DFT results

Sc2SnSe (R-3m) | optB88-vdW (remark: doubtful: it relaxed to a cell whose proportions differ from the given one's by over 8%) | cell volume per atom: 23 Å³/atom
Tl2HfBr2I4 (C2/m) | DFT (r2SCAN) | cell volume per atom: 39 Å³/atom
InAlS2 (I4/mcm) | DFT (LDA) | cell volume per atom: 21 Å³/atom
AgAlS2 (P3m1), -0.8% biaxial strain in the (11-20) plane | hybrid DFT (HSE06) | cell volume per atom: 18 Å³/atom [expt.: unstrained AgAlS2 (P3m1): volume 18.14 Å³/atom (diffraction)]
Pb2SSe (R-3m) | SCAN+rVV10 | cell volume per atom: 27 Å³/atom
Sr2CaMg6Sb6 (P-31m) | DFT-PBEsol | cell volume per atom: 29 Å³/atom
epsilon-InSe (P-6m2) | rev-vdW-DF2 | cell volume per atom: 30 Å³/atom
B2AlInPAs3 (Cm) | hybrid DFT (HSE06) | cell volume per atom: 19 Å³/atom
MoN2 (P63/mmc), at 7.5 GPa | DFT-PBEsol | cell volume per atom: 9 Å³/atom
LaRhAsF (P4/nmm) | DFT-PBEsol | cell volume per atom: 17 Å³/atom
Pb3Ge2HgTe6 (C2/m) | HSEsol | cell volume per atom: 30 Å³/atom
RbKSe6 (C2/m) | hybrid DFT (HSE06) | cell volume per atom: 35 Å³/atom